Calculated properties

When ScCu$_{2}$ (space group I4/mmm) is calculated with r2SCAN, the ΔH$_{f}$ is -0.2 eV/atom.
When MnFeAl2 (space group P4/mmm) (no spin) is calculated with r2SCAN, the ΔH$_{f}$ is 0.1 eV/atom.
We ran r2SCAN+rVV10 on ordered Na$_{2}$Se$_{0.5}$S$_{0.5}$ (space group P4/mmm) and found that its ΔH$_{f}$ is -1.3 eV/atom.
We ran r2SCAN on Ir$_{32}$In$_{15}$SiB$_{32}$ (space group C2/m) and found that its ΔH$_{f}$ is -0.2 eV/atom.
When FeO (space group C2/c) is calculated with r2SCAN+U, the ΔH$_{f}$ is -1.4 eV/atom. When FeO (Fm-3m) is measured, the formation enthalpy is -272 kJ/mol (powder, tabulated thermochemical value).
When Ni$_{3}$ZnC (space group Pm$\bar{3}$m) is calculated with r2SCAN, the ΔH$_{f}$ is 0.0 eV/atom.
We ran r2SCAN on Cr$_{47}$GeC$_{48}$ (space group P$\bar{6}$2m) (spin polarisation off) and found that its ΔH$_{f}$ is 0.1 eV/atom.
We ran r2SCAN on Ti3PdO (space group Cmcm) and found that its ΔH$_{f}$ is -1.4 eV/atom.
When LaMg$_{5}$Ga$_{2}$ (space group Immm) is calculated with r2SCAN+rVV10, the ΔH$_{f}$ is -0.3 eV/atom.
We ran r2SCAN on LaRhZn (space group Pnma) and found that its ΔH$_{f}$ is -0.7 eV/atom.
We ran r2SCAN on Mn$_{3}$Fe$_{2}$Si$_{3}$ (space group P6$_{3}$/mcm) and found that its ΔH$_{f}$ is -0.4 eV/atom.
When KPt$_{2}$Se$_{3}$ (space group P$\bar{3}$m1) is calculated with r2SCAN, the ΔH$_{f}$ is -0.8 eV/atom.